First-principles data

SiCO4 [Cmmm], at 15 GPa
functional: MACE-MPA-0+D3(BJ) (machine-learned potential)
remark: doubtful: it relaxed to a cell whose proportions differ from the given one's by over 8%
volume: 7.2 Å³ per atom

HfZrTi2N4 [Pmmm], +1.6% biaxial strain in the (010) plane
functional: GGA-PBE
density of states within about 0.2 eV of the Fermi level: 0.431 states/eV per atom
mean in-plane stress, positive in tension: 8.484 GPa

TiPtSi4 [Amm2]
functional: r²SCAN
energy of formation: -0.14 eV per atom

ScAlO3 [R3c], -1% uniaxial strain along [1-100]
functional: MACE-MPA-0+D3(BJ) (machine-learned potential)
volume: 9.8 Å³ per atom
experimental value: unstrained ScAlO3 (Pnma): volume = 9.30 Å³/atom (283 K, diffraction)